* BaCdAsF in P4/nmm, on the lattice of BaCdPF: DFT (PBEsol) (remark: doubtful) average high-frequency dielectric constant 8.395, directionally averaged long-wavelength refractive index 2.897
* PbCsBr$_{2}$I in P4/mmm, [110] axis strained uniaxially by +1.6%: DFT (PBEsol) (remark: doubtful: the k-mesh, or the interpolation on it, may be too coarse) average high-frequency dielectric constant 4.539, directionally averaged long-wavelength refractive index 2.131
* TiGeO$_{4}$ in Cmmm, (010) in-plane biaxial strain of -0.5%: DFT (PBEsol) (remark: doubtful) average high-frequency dielectric constant 5.944
* rutile germania, +2.25% equibiaxial strain in (001), other strain components zero: DFT (PBE) (remark: doubtful) average high-frequency dielectric constant 4.819, directionally averaged long-wavelength refractive index 2.195; vs observed: unstrained GeO2 (P42/mnm): electronic permittivity = 4.1 (in the basal plane); unstrained GeO2 (tetragonal, rutile, P42/mnm): refractive index = 2.05
* strontium hafnate (SrHfO$_{3}$) in R3m: DFT (PBEsol) average high-frequency dielectric constant 4.421, directionally averaged long-wavelength refractive index 2.103, optical birefringence (extraordinary minus ordinary) 0.000
* stannic oxide (SnO$_{2}$) in P4$_{2}$/nmc: DFT (PBEsol) (remark: doubtful) average high-frequency dielectric constant 5.645, directionally averaged long-wavelength refractive index 2.376; vs observed: SnO2 (P42/mnm): refractive index = 1.997 (at 589 nm); SnO2 (rutile, P42/mnm): electronic permittivity = 4 (directional average)
* Al4SbAs3 in P-43m: DFT (PBEsol) (remark: doubtful) average high-frequency dielectric constant 10.57
* CsCl-type rubidium bromide, with the lattice vectors of CsBr: PBE+D3(BJ) average high-frequency dielectric constant 2.707, directionally averaged long-wavelength refractive index 1.645, optical birefringence (extraordinary minus ordinary) 0.000; vs observed: unstrained RbBr (NaCl structure, Fm-3m): refractive index = 1.5528 (at 589 nm, 298 K); unstrained RbBr (phase not stated): electronic permittivity = 2.3 (from n squared)
* caesium oxide (Cs$_{2}$O) in R$\bar{3}$m, [1$\bar{1}$00] axis strained uniaxially by +1.5%: DFT (PBE) (remark: doubtful) average high-frequency dielectric constant 4.582, directionally averaged long-wavelength refractive index 2.141
* BaTiO3 in Amm2: DFT (PBE) average high-frequency dielectric constant 5.934, directionally averaged long-wavelength refractive index 2.436; vs observed: refractive index = 2.395 (orthorhombic, at 589 nm, least principal value); BaTiO3 (tetragonal perovskite, P4mm): electronic permittivity = 5.3 (single crystal, ellipsometry)
* antimony sulfide (Sb$_{2}$S$_{3}$) in C2/m, (001) in-plane biaxial strain of +3%: r2SCAN+D3(BJ) (remark: doubtful) average high-frequency dielectric constant 9.447, directionally averaged long-wavelength refractive index 3.074; vs observed: unstrained Sb2S3 (amorphous): refractive index = 2.943 (at 800 nm, ellipsometry); unstrained Sb2S3 (phase not stated): electronic permittivity = 9.5 (single crystal, along c, 90 K, far-infrared reflectivity)
* zinc-blende AlP in F-43m: PBE+D3 average high-frequency dielectric constant 8.129, directionally averaged long-wavelength refractive index 2.851, optical birefringence (extraordinary minus ordinary) 0.000; vs observed: electronic permittivity = 7.5 (300 K), refractive index = 2.97 (at the band-gap photon energy)
* α-beryllia, (0001) in-plane biaxial strain of +2.4%: DFT (PBEsol) average high-frequency dielectric constant 3.134; vs observed: unstrained BeO (P63mc): electronic permittivity = 3 (optical dielectric constant)
* AlGaInP$_{3}$ in P3m1: DFT (PBEsol) (remark: doubtful) average high-frequency dielectric constant 9.982
* zinc telluride (ZnTe), [110] axis strained uniaxially by -4.5%: DFT (PBEsol) (remark: doubtful) average high-frequency dielectric constant 9.146; vs observed: unstrained ZnTe (F-43m): electronic permittivity = 7.4
* Sn$_{2}$RbKO$_{3}$ in R$\bar{3}$m, (0001) in-plane biaxial strain of -0.8%: DFT-LDA (remark: doubtful) average high-frequency dielectric constant 6.021